Simulation summary

GFN1-xTB (tight binding) run on SnSi3C2Ge2 (Pmm2) finished: elastic Debye temperature θD = 405.5 K
GFN1-xTB (tight binding) run on hcp Ir (P6_3/mmc) finished: elastic Debye temperature θD = 246.3 K; vs experimental value: Ir (A1, Fm-3m): Debye temperature 425 K
PBE run on ordered Ga0.5Al0.5P (R3m) finished: elastic Debye temperature θD = 472.5 K
PBE run on anti-NiAs-type NbN finished: elastic Debye temperature θD = 704.5 K; vs experimental value: NbN (phase not stated): Debye temperature 309 K
PBE run on ordered Sn0.25Ge0.5Si0.25O2 (P2) finished: elastic Debye temperature θD = 671.4 K
PBE+D3(BJ) run on face-centered cubic Al finished: elastic Debye temperature θD = 469.9 K; vs experimental value: Debye temperature 428 K (compiled low-temperature limit)
LDA run on ordered Sn0.5Si0.5O2 (Cmmm) finished: elastic Debye temperature θD = 734.6 K
PBEsol run on Sr2PtSO6 (C2/m) finished: elastic Debye temperature θD = 333.8 K
PBE run on NbCo2Al (P4/mmm) finished: elastic Debye temperature θD = 489.8 K
LDA run on α-Fe finished: elastic Debye temperature θD = 555.8 K; vs experimental value: Debye temperature 453 K (calorimetric, fitted to heat capacity curve)
r2SCAN+rVV10 run on orthorhombic SnS (Pnma) finished: elastic Debye temperature θD = 232.2 K; vs experimental value: Debye temperature 270 K (orthorhombic, 80 K)
PBE run on marcasite-type FeSe2 (Pnnm) finished: elastic Debye temperature θD = 460.9 K; vs experimental value: Debye temperature 366 K (calorimetric, low-temperature limit)
SevenNet-l3i5 (machine-learned potential) run on Ge3Si7 (Cm) finished: elastic Debye temperature θD = 437.0 K
PBE run on InGa2P3 (P3m1) finished: elastic Debye temperature θD = 367.7 K
revPBE run on WReO6 (P4/mmm) finished: elastic Debye temperature θD = 585.1 K
PBE run on Mg3SSe2 (Imm2) finished: elastic Debye temperature θD = 280.8 K